Calculated properties

cubic MnFePdSi [F-43m] by DFT-PBEsol -> electronic DOS in a window of about ±0.4 eV centered on the Fermi energy 0.494 states/eV per atom, spin polarisation near the Fermi level 40.67 %, largest single-site spin moment (m_max) 3.110 μ_B
hexagonal HfVN2 [P-6m2], (11-20) face, 7.3 Å thick by MACE-MPA-0 (machine-learned potential) -> surface energy σ 1.86 J/m²
hcp Cu [P63/mmc], (0001) surface, 10.5 Å film by vdW-DF-cx (remark: doubtful) -> electronic DOS in a window of about ±0.2 eV centered on the Fermi energy 0.355 states/eV per atom
trigonal Zn2PI [P3m1], (11-20) face, 6.0 Å thick by DFT-PBEsol -> mean distance to the closest neighbouring atom 2.357 Å, distance between the top and bottom atomic planes of the slab 4.440 Å, separation of the closest pair of atoms 2.227 Å
tetragonal TiNbW2Al12 [I4/mmm] by DFT (LDA) -> electronic DOS in a window of about ±0.4 eV centered on the Fermi energy 0.332 states/eV per atom
rhombohedral MnS [R-3m], sulfur-site nitrogen (N_S), 1 in every 14 substituted by DFT (LDA) (remark: doubtful) -> total spin magnetic moment of the cell 0.001 μ_B, largest single-site spin moment (m_max) 4.260 μ_B
monoclinic Al8Te2Se3S3 [Cm], 2D sheet, number of layers: 2 by HSE06@PBE (remark: doubtful) -> conduction band minimum below the vacuum level 3.57 eV
rhombohedral Ca2Pd3Ge [R-3m] by DFT-r2SCAN -> cell parameter a 5.621 Å, c 12.33 Å [expt.: a = 5.619, c = 12.167 Å (single crystal, single-crystal X-ray diffraction)]
TiN, (11-20) film, about 7 Å thick by DFT-PBEsol -> cell parameter a 2.675 Å, b-axis lattice constant 4.972 Å, mean distance to the closest neighbouring atom 2.015 Å, thickness excluding van der Waals radii 5.485 Å
trigonal HfZr3Se8 [P-3m1], 2D sheet, number of layers: 2 by r2SCAN+rVV10 -> calculated E_gap 0.58 eV
cubic Na3CoF6 [Fm-3m] by DFT-PBEsol -> largest single-site spin moment (m_max) 3.100 μ_B
Sn3Si [Fmm2] by GFN1-xTB (tight binding) -> Hill-averaged shear modulus GH 15.32 GPa, modulus of elasticity (Hill average) 42.19 GPa, alloy formation energy referenced to the I4/mmm phases of silicon and tin 49.25 meV atom⁻¹
In, slab model of the (110) surface, ≈13 Å thick, In → W substitution at the outermost In sites by DFT (LDA) -> vacuum work function 5.32 eV
FePd [R-3m], (11-20) surface, 5.4 Å film by DFT-PBEsol -> vacuum work function 4.53 eV
ZrTi4N5 [Immm], (001) surface, 7.6 Å film by DFT-r2SCAN -> vacuum work function 2.86 eV
orthorhombic Co3NiSi8 [Cmmm], neutral nickel antisite on the cobalt site (Ni_Co) (site 2 of 2), supercell size: 24 atoms by DFT-PBE -> electronic DOS in a window of about ±0.4 eV centered on the Fermi energy 0.219 states/eV per atom
tetragonal BaCuCoAs2 [I-4m2], (100) face, 4.1 Å thick by DFT-PBE -> vacuum work function 4.26 eV
BiSbSeTe2 [R3m], sheet, 2 layers by HSE06@PBE (remark: doubtful) -> conduction band minimum below the vacuum level 4.42 eV
orthorhombic TiAl [Pmmm], (110) face, 7.1 Å thick by DFT-PBEsol -> mean distance to the closest neighbouring atom 2.752 Å, distance between the top and bottom atomic planes of the slab 4.794 Å, separation of the closest pair of atoms 2.720 Å
trigonal SnSi2Ge3 [P3m1] by PET-OMAD-S (machine-learned potential) -> ΔHf 0.07 eV per atom
Cu2Sb-type MnAlGe [P4/nmm], neutral Al-on-Mn antisite, 24-atom cell, from the pure elements by DFT-r2SCAN (remark: doubtful: it includes the strain energy of another functional's geometry) -> formation energy E_f 1.23 eV
HfSnO4 [P2/c], (001) surface, 5.3 Å film by HSE06@PBE -> conduction band minimum below the vacuum level 3.54 eV
Cs2RbAgF6 [Fm-3m], neutral Cs-on-Rb antisite, 40-atom cell, from the pure elements by MACE-MPA-0 (machine-learned potential) -> formation energy E_f 0.21 eV
3C-SiC [F-43m], carbon-site boron (B_C), 1 in every 16 substituted by DFT (LDA) -> calculated width of the largest electronic gap close to EF 1.011 eV, calculated gap between the highest occupied and lowest unoccupied levels 0.000 eV [expt.: undoped SiC (β, sphalerite, F-43m): band gap = 2.3 eV (298 K)]
monoclinic IrCu5Al4 [C2/m], (010) face, 6.0 Å thick by DFT-r2SCAN -> electronic DOS in a window of about ±0.2 eV centered on the Fermi energy 0.399 states/eV per atom
trigonal NaLi5P2 [P3m1], (11-20) face, 8.6 Å thick by DFT-HSE06 -> calculated E_gap 1.67 eV
monoclinic SiSn [Cm] by GFN1-xTB (tight binding) -> average volume per atom 27.1 Å³ per atom
ZrPt3Se8, sheet by DFT-PBE (remark: doubtful: it includes the strain energy of another functional's geometry) -> ΔHf -0.48 eV per atom
tetragonal HfZr4O10 [I4/m], hafnium-site niobium (Nb_Hf), 1 in every 4 substituted by DFT-r2SCAN (remark: doubtful: it includes the strain energy of another functional's geometry) -> ΔE_sub 3.46 eV
rhombohedral LiVO2 [R-3m] by DFT-PBEsol -> ΔHf -2.34 eV per atom
Pb2SSe [R-3m], (11-20) surface, 4.3 Å film by SevenNet-l3i5 (machine-learned potential) -> surface energy σ 0.16 J/m²
cubic BAs, (110) face, 10.2 Å thick by PBE+D3(BJ) (remark: doubtful: it includes the strain energy of another functional's geometry) -> surface energy σ 1.83 J/m²